Formula & Space group & Method & Remark & net spin moment [Bohr magnetons per atom] & measured \\
\hline
Fe$_2$Ni$_9$Cu & P4/mmm, #123 & r2SCAN & - & 1.03 & - \\
Sc$_2$Ni$_3$IrGe$_4$ & P4mm, #99 & r2SCAN & the magnetic order is undecided & 0.00 & - \\
brucite Mg(OH)$_2$ & - & HSE06+D3 & - & 0.00 & - \\
Sc2Ge & Pnma & r2SCAN & - & 0.00 & - \\
Li5ReN4 & Pmmn & r2SCAN & - & 0.00 & - \\
TiBe & Pm$\bar{3}$m, #221 & r2SCAN & - & 0.00 & - \\
MnSnTeO$_6$ & P321, #150 & r2SCAN+U & the magnetic order is undecided & 0.19 & saturation moment per atom = 0.5444 μB (chiral trigonal, MnSb2O6 type, powder, 2.5 K, pulsed-field magnetisation) \\
LaMnCuP$_2$ & I$\bar{4}$m2, #119 & r2SCAN & - & 0.00 & - \\
AlTi$_2$V$_2$N$_3$ & P6$_3$/mmc, #194 & r2SCAN & - & 0.00 & - \\
Rb$_2$CuF$_5$ & P4/mmm, #123 & r2SCAN & - & 0.00 & - \\
BiGaO$_3$ & R3c, #161 & HSE06 & - & 0.00 & - \\
Ca$_4$Sb$_3$ & I$\bar{4}$3d, #220 & r2SCAN+rVV10 & - & 0.00 & - \\
Ca4NiGa3 & Pmm2 & r2SCAN+rVV10 & - & 0.00 & - \\
Ti5In & Cmmm & r2SCAN & - & 0.00 & - \\
CaMg$_7$Cd$_8$Te$_4$Se$_{12}$ & P1, #1 & HSEsol & - & 0.00 & - \\
Sc$_6$Mg$_2$O & Fm$\bar{3}$m, #225 & r2SCAN+rVV10 & the magnetic order is undecided & 0.12 & - \\
CuAuIn2Te2Se2 & C2 & r2SCAN+rVV10 & - & 0.00 & - \\
NbCrSi & P$\bar{6}$2m, #189 & r2SCAN & - & 0.73 & - \\
Ru$_2$B & P$\bar{3}$m1, #164 & r2SCAN & - & 0.00 & - \\
Mn$_2$Sb$_3$O$_6$Br & P2/c, #13 & r2SCAN+U+rVV10 & - & 0.00 & - \\
Rh$_3$Pb$_7$ & Im$\bar{3}$m, #229 & r2SCAN & - & 0.00 & - \\
Mn(IO$_3$)$_2$ & P2$_1$, #4 & HSE06 & - & 0.00 & - \\
Dy$_2$ZnS$_4$ & Pnma, #62 & r2SCAN+rVV10 & 4f moments left out & 0.00 & - \\
SrAg$_2$In$_3$ & P6/mmm, #191 & r2SCAN & - & 0.00 & - \\